With hybrid DFT (HSE06), we obtain for C1 Ga1 Li1 (space group No. 216) a calculated minimum direct band gap of 2.840 eV.

Calculations on CsSnTeS2 (space group P1) with hybrid DFT (HSE06) yield a calculated minimum direct band gap of 2.148 eV.

Calculations on Cd2 O8 Sn3 (space group No. 12) (under 6 GPa pressure) with hybrid DFT (HSE06) yield a calculated minimum direct band gap of 3.187 eV.

Calculations on Al1 Ga1 O6 Zn3 (space group No. 160) with rev-vdW-DF2 yield a calculated minimum direct band gap of 1.312 eV.

With r2SCAN0, we obtain for Ag3 Ga1 In2 Te6 (space group No. 5) a calculated minimum direct band gap of 1.533 eV.

Calculations on ordered BeCd0.5Hg0.5Se2 (space group No. 82) with SOGGA11-X yield a calculated minimum direct band gap of 3.960 eV.

Calculations on Mg3Cd3Se2Te4 (space group P3m1) (+0.5% biaxial strain in the (0001) plane) with LMBJ yield a calculated minimum direct band gap of 1.986 eV.

With DFT (PBEsol), we obtain for Al1 Cu2 S3 Se1 Tl1 (space group No. 1) (remark: doubtful: the gap is so narrow that the bands may be crossed or inverted) a calculated minimum direct band gap of 0.107 eV.

With PBE0, we obtain for ordered Sn0.5Ge0.5O2 (space group No. 109) a calculated minimum direct band gap of 3.792 eV.

Calculations on Na2CuAs (space group Cmcm) (+2% uniaxial strain along [001]) with r2SCANh yield a calculated minimum direct band gap of 1.433 eV, a strain energy E_s of 1.250 meV per atom and a uniaxial stress (+ tensile, − compressive) of 0.941 GPa.

Calculations on NaCl-type LaN with evGW@r2SCAN yield a calculated minimum direct band gap of 0.272 eV.

With DFT (LDA), we obtain for ordered GaTe0.5S0.5 (space group No. 186) a calculated minimum direct band gap of 0.579 eV.

Calculations on Ga2 Mg1 O6 Si1 (space group No. 146) with DFT (PBEsol) yield a calculated minimum direct band gap of 3.789 eV.

With LAK, we obtain for Ga1 S1 (space group No. 58) a calculated minimum direct band gap of 2.645 eV. In the lab, Ga1 S1 (P63/mmc) shows a smallest direct gap of 2.8 eV (298 K, approximate one-photon absorption edge).

Calculations on Sc2 Se2 Te1 (space group No. 71) (under 1 GPa pressure) with DFT (PBEsol) yield a calculated minimum direct band gap of 1.039 eV.

Calculations on InNbO4 (space group I41md) with revPBE0 yield a calculated minimum direct band gap of 4.550 eV.

With PBE0, we obtain for AuInI4 (space group I-4) a calculated minimum direct band gap of 3.280 eV.

Calculations on O2 Sn1 (space group No. 61) ((001) in-plane biaxial strain of +1.5%) with CAM-B3LYP (remark: doubtful: this method may have relaxed the cell to another structure than the given one) yield a calculated minimum direct band gap of 5.327 eV. In experiments on unstrained O2 Sn1 (rutile, P42/mnm), the band gap is 3.8 eV (powder, UV-vis-NIR diffuse reflectance).

Calculations on ordered Si0.5Sn0.5 (space group No. 187) with B3PW91 yield a calculated minimum direct band gap of 1.077 eV.

With rSCAN, we obtain for ordered Cs0.5Rb0.5HCl2 (space group No. 97) a calculated minimum direct band gap of 6.073 eV.

Calculations on O4 Ta1 Y1 (space group No. 119) (at the lattice parameters of ScTaO4) with hybrid DFT (HSE06) yield a calculated minimum direct band gap of 4.736 eV. In experiments on unstrained O4 Ta1 Y1 (C2/c), the band gap is 5.0 eV (transmittance).

With r2SCANh, we obtain for YBO3 (space group P21/m) a calculated minimum direct band gap of 6.309 eV.

Calculations on Ga1 O4 Ta1 (space group No. 65) with hybrid DFT (HSE06) yield a calculated minimum direct band gap of 3.697 eV.

With hybrid DFT (HSE06), we obtain for Cl1 N3 Pb1 (space group No. 11) (ε_[001] = +2.4%, uniaxial) a calculated minimum direct band gap of 3.841 eV.